Simulation summary

| Formula | Symmetry | System | Theory | Remark | Result | experiment |
|---|---|---|---|---|---|---|
| ScHfP2 | I41/amd | - | DFT-PBEsol | - | frequency of the lowest Γ-point optical mode (negative values denote imaginary frequencies) 91.61 cm^-1; basal-plane ρ_e-ph at 300 K 16.40 μΩ·cm; c-axis resistivity due to electron-phonon scattering at 300 K 21.17 μΩ·cm; λ_ep 0.390; electron mean free path at 300 K 7.711 nm | - |
| CaSrSb | I4/mmm | - | hybrid DFT (HSE06) | - | E_form -0.9 eV per atom | - |
| Zr3HfZn4 | P4/mmm | - | MACE-MPA-0 (machine-learned potential) | - | polycrystalline shear modulus in the Voigt-Reuss-Hill approximation 48.27 GPa; Young's modulus (Voigt–Reuss–Hill average) 125.7 GPa; elastic stiffness coefficient c11 135.2 GPa; elastic stiffness coefficient c12 91.24 GPa; elastic stiffness coefficient c13 90.62 GPa; elastic stiffness coefficient c33 135.6 GPa | - |
| InGa3AsP3 | R3m | - | OFR2 | doubtful: it includes the strain energy of another functional's geometry | E_form -0.4 eV per atom | - |
| RbAgAlF6 | C2 | on the lattice of RbAgGaF6 | DFT (r2SCAN) | - | frequency of the lowest Γ-point optical mode (negative values denote imaginary frequencies) 27.11 cm^-1 | - |
| YSc3In4 | I4/mmm | - | DFT-PBEsol | without LO-TO splitting | maximum zone-center phonon frequency (no LO-TO splitting) 237 cm^-1 | - |
| NbSO | Pm | - | HSE06+D3(BJ) | - | density of states within about 0.4 eV of the Fermi energy 0.262 states/eV per atom | - |
| Sc3SiC | Pm-3m | - | DFT (r2SCAN) | - | E_form -0.8 eV per atom | - |
| cubic TiAl3 | - | uniaxial strain ∥ [110]: -0.5% | PET-OMAD-S (machine-learned potential) | - | strain energy 0.153 meV per atom; uniaxial normal stress (compression negative) -0.698 GPa | - |
| CuGa3As2Te2 | P-4m2 | - | r2SCAN+rVV10 | - | E_form -0.4 eV per atom | - |
| CaInAlF6 | P312 | - | optPBE-vdW | - | E_form -3.4 eV per atom | - |
| Sr2TlGa3P4 | Cm | - | DFT (LDA) | doubtful: it includes the strain energy of another functional's geometry | ΔE_mix vs. R-3m SrGa2P2 and R-3m SrTl2P2 13.16 meV per atom | - |
| LaPtSi | I41md | -1% isotropic strain within the (001) plane | hybrid DFT (HSE06) | without LO-TO splitting | maximum zone-center phonon frequency (no LO-TO splitting) 330 cm^-1 | - |
| ScGa2AlN4 | P-4m2 | -1% isotropic strain within the (110) plane | DFT (r2SCAN) | - | calculated direct band gap 2.991 eV | - |
| GaAl2N3 | I-4m2 | at 1.5 GPa | DFT-PBEsol | - | frequency of the lowest Γ-point optical mode (negative values denote imaginary frequencies) 210.8 cm^-1; direction-averaged lattice contribution to the thermal conductivity at 300 K 124.1 W/(m K); in-plane (⊥ c) lattice thermal conductivity at 300 K 148.7 W/(m K); isotopically pure lattice thermal conductivity κ_pure at 300 K, averaged over x, y and z 130.0 W/(m K) | - |
| Kr | Pm-3n | 1.5 GPa | HSE06+D3 | - | calculated direct band gap 8.428 eV | Kr (solid, Fm-3m) at ambient pressure: band gap 11.61 eV |
| Cs2PbMnBr6 | P-3m1 | - | PET-OMat-S (machine-learned potential) | - | E_form -1.4 eV per atom | - |
| Rb2PdF3Br | Amm2 | - | AM05 | - | E_form -1.9 eV per atom | - |
| BaNi2P2 | I4/mmm | - | DFT (r2SCAN) | - | lattice constant a 3.910 Å; lattice parameter c 12.01 Å; mass density 5.729 g/cm³; ⟨d_NN⟩ 2.459 Å; smallest first-neighbour distance of barium 3.370 Å; d_max from Ba to its first coordination shell 4.078 Å | a = 3.947, c = 11.82 Å |
| Ti2MoGa | P4/mmm | using the Ti2MoAl cell parameters | hybrid DFT (HSE06) | - | calculated E_g 0.0 eV | - |
| PdNiBr6 | R-3 | - | DFT-PBEsol | not the ground state; doubtful | frequency of the lowest Γ-point optical mode (negative values denote imaginary frequencies) 40.38 cm^-1 | - |
| InMnO3 | P63/mmc | 3 GPa | hybrid DFT (HSE06) | - | atomic volume 11 A^3/atom | - |
| Cu2O | Pn-3m | -3% uniaxial strain along [110] | MS0 | - | calculated E_g 0.7 eV | unstrained Cu2O (cuprite, Pn-3m): band gap 2.17 eV |
| alpha-WP2 | - | uniaxial strain ∥ [100]: -1.5% | PET-MAD-S 1.6 (machine-learned potential) | - | frequency of the lowest Γ-point optical mode (negative values denote imaginary frequencies) 124.9 cm^-1 | - |
| LiBaAs | P-6m2 | - | DFT-PBEsol | - | E_form -1.0 eV per atom | - |
| Hf3Si3N8 | R-3m | - | DFT (r2SCAN) | - | electron effective mass 0.50 m₀ | - |
| Y2ZnAl | P4/mmm | - | PET-OMAD-S (machine-learned potential) | - | polycrystalline shear modulus in the Voigt-Reuss-Hill approximation 34.50 GPa; Young's modulus (Voigt–Reuss–Hill average) 86.85 GPa; elastic stiffness coefficient c11 83.77 GPa; elastic stiffness coefficient c12 45.70 GPa; elastic stiffness coefficient c13 49.64 GPa; elastic stiffness coefficient c33 82.64 GPa | - |
| InAl3BAs5 | R3m | - | hybrid DFT (HSE06) | - | calculated direct band gap 0.222 eV | - |
| V2CSn MAX phase | - | - | DFT-PBEsol | - | E_form -0.4 eV per atom | - |
| Pb2SnSSe2 | P-3m1 | +2% biaxial strain in the (10-10) plane | HISS | - | calculated direct band gap 0.570 eV; strain energy 6.434 meV per atom; avg. in-plane stress (+ = tension) 1.839 GPa | - |
| CoGe2 | Fm-3m | using the CoSi2 cell parameters | MACE-MPA-0 (machine-learned potential) | without LO-TO splitting | maximum zone-center phonon frequency (no LO-TO splitting) 320 cm^-1 | - |
| Sn2Pb2S2TeSe | Pm | - | r2SCAN+rVV10 | - | lattice constant a 4.641 Å; b 4.190 Å; lattice parameter c 11.73 Å; mass density 6.713 g/cm³; ⟨d_NN⟩ 2.760 Å; lattice angle β of the conventional cell 90.51 deg | - |